{"compound": "TiTeSe", "space_group": "P3m1", "system": "at the lattice parameters of PdTeSe", "method": "optB88-vdW", "Fermi velocity averaged over the Fermi surface [10⁵ m/s]": 2.006}
{"compound": "delta-tantalum(III) nitride", "space_group": "Fm-3m", "method": "revPBE", "Fermi velocity averaged over the Fermi surface [10⁵ m/s]": 10.01}
{"compound": "CuZr", "space_group": "Cmcm", "method": "revPBE", "remark": "doubtful", "Fermi velocity averaged over the Fermi surface [10⁵ m/s]": 2.284}
{"compound": "B2 TiRu", "space_group": "Pm-3m", "method": "DFT-PBE", "remark": "doubtful", "Fermi velocity averaged over the Fermi surface [10⁵ m/s]": 6.295}
{"compound": "FeIr3", "space_group": "Pm-3m", "method": "optB88-vdW", "remark": "not the ground state; doubtful", "Fermi velocity averaged over the Fermi surface [10⁵ m/s]": 2.889}
{"compound": "TaWN2", "space_group": "P4/mmm", "method": "revTPSS", "remark": "doubtful", "Fermi velocity averaged over the Fermi surface [10⁵ m/s]": 6.525}
{"compound": "PtTe2", "space_group": "P-3m1", "system": "at 3 GPa", "method": "PBE+D3(BJ)", "remark": "doubtful", "Fermi velocity averaged over the Fermi surface [10⁵ m/s]": 6.074, "Drude ħω_p (c-axis component) [eV]": 4.668, "measured": "PtTe2 (P-3m1) at ambient pressure: plasma energy 3.43 eV (in the basal plane, 10 K, Drude-Lorentz fit to infrared conductivity)"}
{"compound": "Eu2PtAu", "space_group": "Fm-3m", "system": "(001)-plane biaxial strain: +2.4%", "method": "DFT-PBE", "Fermi velocity averaged over the Fermi surface [10⁵ m/s]": 2.462, "maximum spin magnetic moment on a single atom [μ_B]": 6.715}
{"compound": "RhAl", "space_group": "P63/mmc", "method": "WC", "remark": "doubtful", "Fermi velocity averaged over the Fermi surface [10⁵ m/s]": 4.681}
{"compound": "TaWC2", "space_group": "R-3m", "system": "-1.2% strain applied along the [1-100] axis", "method": "DFT-PBE", "Fermi velocity averaged over the Fermi surface [10⁵ m/s]": 7.460, "strain energy [meV per atom]": 2.323, "uniaxial normal stress (compression negative) [GPa]": -5.674}
{"compound": "AuCd", "space_group": "P-6m2", "method": "DFT-PBEsol", "remark": "doubtful", "Fermi velocity averaged over the Fermi surface [10⁵ m/s]": 11.64}
{"compound": "hcp Cu", "space_group": "P63/mmc", "method": "DFT-PBE", "Fermi velocity averaged over the Fermi surface [10⁵ m/s]": 9.939}
{"compound": "elemental selenium", "space_group": "C2/m", "method": "PBE+D3", "Fermi velocity averaged over the Fermi surface [10⁵ m/s]": 6.613}
{"compound": "HfZrN2", "space_group": "P-6m2", "system": "(0001)-plane biaxial strain: +2.4%", "method": "LAK", "remark": "doubtful", "Fermi velocity averaged over the Fermi surface [10⁵ m/s]": 4.670}
{"compound": "L11 NiCu", "system": "-1.5% strain applied along the [0001] axis", "method": "DFT-PBEsol", "Fermi velocity averaged over the Fermi surface [10⁵ m/s]": 3.457, "maximum spin magnetic moment on a single atom [μ_B]": 0.045, "strain energy [meV per atom]": 2.413, "uniaxial normal stress (compression negative) [GPa]": -4.652}
{"compound": "TiSe2", "space_group": "P-3m1", "system": "on the lattice of SnSe2", "method": "r²SCAN+rVV10", "Fermi velocity averaged over the Fermi surface [10⁵ m/s]": 1.997}
{"compound": "TiZrGe2", "space_group": "Cmmm", "system": "external pressure of 5 GPa", "method": "DFT-r2SCAN", "remark": "doubtful", "Fermi velocity averaged over the Fermi surface [10⁵ m/s]": 3.871}
{"compound": "LuIn3", "space_group": "Pm-3m", "method": "MS2", "remark": "doubtful", "Fermi velocity averaged over the Fermi surface [10⁵ m/s]": 7.095}
{"compound": "AgCuSn2", "space_group": "P3m1", "method": "PBE+D3", "remark": "doubtful", "Fermi velocity averaged over the Fermi surface [10⁵ m/s]": 9.351}
{"compound": "NbTiSi2", "space_group": "Cmmm", "method": "DFT-r2SCAN", "remark": "doubtful", "Fermi velocity averaged over the Fermi surface [10⁵ m/s]": 4.553}
{"compound": "ruthenium monosilicide", "space_group": "Fm-3m", "method": "DFT (LDA)", "Fermi velocity averaged over the Fermi surface [10⁵ m/s]": 3.650, "ΔE (vs. P213 phase) [meV per atom]": 702.6}
{"compound": "simple cubic elemental bismuth", "method": "DFT (LDA)", "remark": "doubtful", "Fermi velocity averaged over the Fermi surface [10⁵ m/s]": 16.74}
{"compound": "CdIn", "space_group": "Pmmn", "method": "DFT-PBE", "remark": "doubtful", "Fermi velocity averaged over the Fermi surface [10⁵ m/s]": 11.21}
{"compound": "MnCo3", "space_group": "P4/mmm", "system": "(001)-plane biaxial strain: -2%", "method": "DFT-PBEsol", "Fermi velocity averaged over the Fermi surface [10⁵ m/s]": 2.231, "spin polarisation near the Fermi level [%]": -18.00, "maximum spin magnetic moment on a single atom [μ_B]": 2.909, "strain energy [meV per atom]": 5.363, "mean in-plane stress σ∥ (positive = tensile) [GPa]": -3.789, "measured": "unstrained Co0.75Mn0.25 (alloy, Fm-3m): ordered moment 0.6 μB (for Co, average moment)"}